Computed values

Task: estimate the DFT-PBEsol result for Ga2NAs(110) (space group #12) (t_film = 3.4 Å).
Answer: computed lowest direct band-gap energy E_dir 0.373 eV

Task: estimate the DFT-PBE result for NiPdGe2(010) (space group #11) (t_film = 5.3 Å).
Answer: surface energy σ 1.2 J m-2

Task: estimate the DFT-PBEsol result for Ge3Sn3N8 (space group #5).
Answer: crystal density 6.304 g/cm3, average distance from each atom to its closest neighbor 1.890 Å, a 9.978 Å, b-axis lattice constant 7.179 Å, c 6.975 Å and β (conventional cell) 133.7 deg

Q: What does DFT-PBE give for Hf3Rh3Si2Ge (space group P3)?
A: The density of states N(E) averaged over approximately E_F ± 0.4 eV is 0.571 states/eV per atom.

Task: estimate the SevenNet-0 (machine-learned potential) result for O-site Cl in AgYO2 (space group #194) (site fraction 1/16).
Answer: substitution energy 1.6 eV

Q: What does r²SCAN+rVV10 give for the (0001) surface of Pr (space group P63/mmc) (8.3 Å film)?
A: The density of states N(E) averaged over approximately E_F ± 0.2 eV is 3.342 states/eV per atom, the spin polarization around the Fermi energy is 77.29 % and the maximum local spin moment is 2.994 μ_B.

Q: What does PBE+D3(BJ) give for neutral antisite Mo on the W sublattice (next to 4 S and 2 Se) in Mo2W2S5Se3 (space group #6) (simulation box of 24 atoms)?
A: The average outward displacement of the defect's nearest neighbors is -0.002 Å and the maximum change in position of a host atom is 0.007 Å.

Q: What does DFT-r2SCAN give for InGaAlAs3 (space group P63mc)?
A: The a is 4.100 Å, the c is 20.32 Å, the crystal density is 4.898 g/cm3, the average distance from each atom to its closest neighbor is 2.487 Å and the closest atom–atom distance is 2.452 Å.

Task: estimate the DFT-PBE result for As-site Si in In4Sb3As (space group #215) (site fraction 1/4).
Answer: a 6.517 Å, average distance from the dopant site to its 4 nearest neighbors 2.639 Å and per-atom volume change ΔV/V_0 -0.532 %

Task: estimate the DFT (LDA) result for TiMgB4 (space group #191).
Answer: a 3.010 Å, c 6.697 Å, crystal density 3.647 g/cm3, average distance from each atom to its closest neighbor 1.963 Å and closest atom–atom distance 1.738 Å

Task: estimate the DFT-PBEsol result for Ag2In3 (space group P-3m1).
Answer: a 4.695 Å, c 5.834 Å, crystal density 8.354 g/cm3, average distance from each atom to its closest neighbor 2.845 Å and closest atom–atom distance 2.840 Å

Q: What does DFT-PBE give for Nb substituting for W in a sheet of WSeTe (14.3% Nb) (remark: doubtful: the moment doesn't fit the electron count, so bands are partly filled on this k-mesh)?
A: The net magnetic moment of the simulation cell (spin only) is 0.556 μ_B and the maximum local spin moment is 0.096 μ_B.

Q: What does DFT-PBE give for GaIn2PAs2(11-20) (space group #156) (t_film = 4.2 Å)?
A: The electron affinity (EA) is 3.6 eV.

Task: estimate the PET-OMat-S (machine-learned potential) result for SnCuAg (space group #139).
Answer: c44 15.37 GPa, Voigt-Reuss-Hill Poisson ratio ν_VRH 0.378, longitudinal wave velocity of the polycrystalline aggregate 3.481 km/s, transverse elastic wave velocity in the polycrystal 1.544 km/s and θ_D from the mean sound velocity 194.9 K

Task: estimate the DFT-PBEsol result for a two-dimensional crystal of rhombohedral BN (2 ML) (remark: doubtful).
Answer: valence band maximum below the vacuum level 5.9 eV

Task: estimate the DFT-PBEsol result for a (001) film of CuAl5 (about 13 Å thick ({111} on the underlying cubic axes), with Pt for the outermost Al).
Answer: vacuum work function 4.7 eV

Task: estimate the r²SCAN+D4 result for AgKSb2S4(100) (space group #5) (t_film = 17.1 Å).
Answer: electron affinity (EA) 3.6 eV

Task: estimate the r²SCAN+rVV10 result for L12 Pt3Mn(111) (space group #221) (t_film = 4.5 Å) (remark: doubtful: it includes the strain energy of another functional's geometry).
Answer: surface energy σ 2.1 J m-2

Task: estimate the DFT-PBE result for Fe-site Ru in cubic Laves phase Fe2Lu (site fraction 1/16).
Answer: substitution energy -0.5 eV

Task: estimate the vdW-DF-C09 result for a neutral W monovacancy in W2NbTaS8 (space group #44) (simulation box of 24 atoms).
Answer: density of states N(E) averaged over approximately E_F ± 0.4 eV 0.515 states/eV per atom

Q: What does HSE06@PBE give for a neutral O monovacancy (site 2 of 2) in Al3GaO6 (space group #146) (simulation box of 40 atoms)?
A: The computed maximum gap around the Fermi energy is 4.043 eV and the computed ε(lowest unoccupied) − ε(highest occupied) is 4.043 eV.
In experiments on Al3GaO6 (alloy, R-3c), the band gap is 7.88 eV (film, XPS energy-loss onset).

Q: What does r²SCAN+D3(BJ) give for Te-site Sb in PtSTe (space group #164) (site fraction 1/8)?
A: The a is 3.805 Å, the c is 9.926 Å, the average distance from the dopant site to its 3 nearest neighbors is 2.661 Å and the per-atom volume change ΔV/V_0 is -0.624 %.

Task: estimate the DFT-PBEsol result for the (10-10) surface of Li2ZrF6 (space group P-31m) (12.9 Å film).
Answer: valence band maximum below the vacuum level 8.8 eV

Q: What does revPBE give for Zn-site Ga (site 3 of 3) in ZnMgO2 (space group #156) (dopant: Ga, 16.7%) (remark: doubtful)?
A: The net magnetic moment of the simulation cell (spin only) is 0.281 μ_B and the maximum local spin moment is 0.116 μ_B.

Q: What does rVV10 give for a two-dimensional crystal of SnO (space group #62) (1 layer thick)?
A: The cleaving energy is 0.4 J m-2.

Q: What does DFT-PBEsol give for HfCaSrGeO6 (space group #216)?
A: The mean clamped-ion dielectric constant is 4.311, the n_avg (long-wavelength limit, mean over directions) is 2.076 and the refractive index difference n_e − n_o is 0.000.

Q: What does PET-OMat-S (machine-learned potential) give for CaBrCl (space group #10)?
A: The formation energy per atom is -2.4 eV per atom.

Q: What does RPBE give for the (001) surface plane of VO2(R) (t_film = 7.1 Å)?
A: The vacuum work function is 4.7 eV.
Experimentally, VO2 (P21/c) has a work function of 4.81 eV.

Q: What does DFT (LDA) give for a sheet of TiSnSe4 (space group P21/m) (2 layers)?
A: The electron affinity (EA) is 5.7 eV.

Task: estimate the BLYP result for the (110) surface of LiRh2As (space group Fm-3m) (6.2 Å film).
Answer: surface energy σ 0.7 J m-2

Q: What does DFT-r2SCAN give for TiV2H4 (space group I41/a)?
A: The volume is 7 Å^3/atom.

Task: estimate the DFT-PBE result for the (10-10) surface of δ′-NbN (space group P63/mmc) (7.7 Å film).
Answer: surface energy σ 2.2 J m-2